| formula | symmetry | case | theory | result | lab value |
|---|---|---|---|---|---|
| hexagonal molybdenum monophosphide | - | +1.2% (0001) biaxial strain | r²SCAN | theoretical VBM–CBM gap 0.00 eV | unstrained MoP (P-6m2): band gap = 0 eV (a metal, no gap) |
| Ni5Se8 | C2/m | - | GGA-PBE | atomic volume 17.8 Å³/atom | - |